Calculated properties

## osbornite (titanium mononitride), +2% biaxial strain parallel to (110), zero out-of-plane strain
LDA results
calculated band gap: 0.00 eV
measured: unstrained TiN (rock-salt (B1), Fm-3m): band gap = 0 eV (a metal, no gap)

## chalcopyrite lithium indium selenide in #122
PBEsol results
calculated band gap: 1.59 eV
measured: LiInSe2 (Pna21): band gap = 2.83 eV (300 K, UV-vis-NIR transmission)

## CdZnSe$_2$ in #160
PW91 results
calculated band gap: 0.70 eV
measured: CdZnSe2 (alloy, F-43m): band gap = 2.1 eV (experimental value quoted from Adachi's 2009 compilation)

## BaSnHf$_2$O$_6$ in #123
PW91 results
calculated band gap: 3.15 eV

## InBN$_2$ in #156
r2SCAN results
calculated band gap: 1.10 eV

## InGaS$_2$ in #160, (0001)-plane biaxial strain: -2%
PBE+D3(BJ) results
calculated band gap: 1.38 eV

## Ir$_2$N in #194
LDA (VWN) results
calculated band gap: 0.00 eV

## Ge$_2$SbInS$_5$ in #156
HSE06 results
calculated band gap: 1.00 eV